TiHfSi (I4/mmm, no. 139) / r²SCAN / volume per atom: 17.1 Å^3/atom
SeS (P1, no. 1), +1.5% biaxial strain parallel to (010) / HSE06+D3 / volume per atom: 29.4 Å^3/atom
SbSO (I4/mmm) / HSE06 / volume per atom: 17.3 Å^3/atom
AlIn2Y2N5 (R-3m, no. 166) / MS-PBEl / volume per atom: 12.7 Å^3/atom
Zn3Zr2Ge (Pmm2, no. 25) / PBEsol / volume per atom: 16.6 Å^3/atom
W3Ti2 (R-3m, no. 166), +1% biaxial strain parallel to (0001) / LDA / volume per atom: 15.4 Å^3/atom
ZnHg4S5 (R3m, no. 160) / r²SCAN / volume per atom: 24.7 Å^3/atom
NaGeP (R3m, no. 160) / PBEsol / volume per atom: 21.4 Å^3/atom
Ni4Mg2In5Sn (P-42m) / PET-OMat-S (machine-learned potential) / volume per atom: 19.9 Å^3/atom
ScGa2AlO6 (R-3) / HSE06 / volume per atom: 10.2 Å^3/atom
PdCuAu6Sc4 (I4mm, no. 107) / r²SCAN / volume per atom: 17.7 Å^3/atom
MnSn2 (Pnnm) / HSE06 (remark: not the ground state; doubtful: it relaxed to a cell whose proportions differ from the given one's by over 8%) / volume per atom: 24.5 Å^3/atom; vs experiment: MnSn2 (I4/mcm): volume 20.13 Å³/atom (diffraction)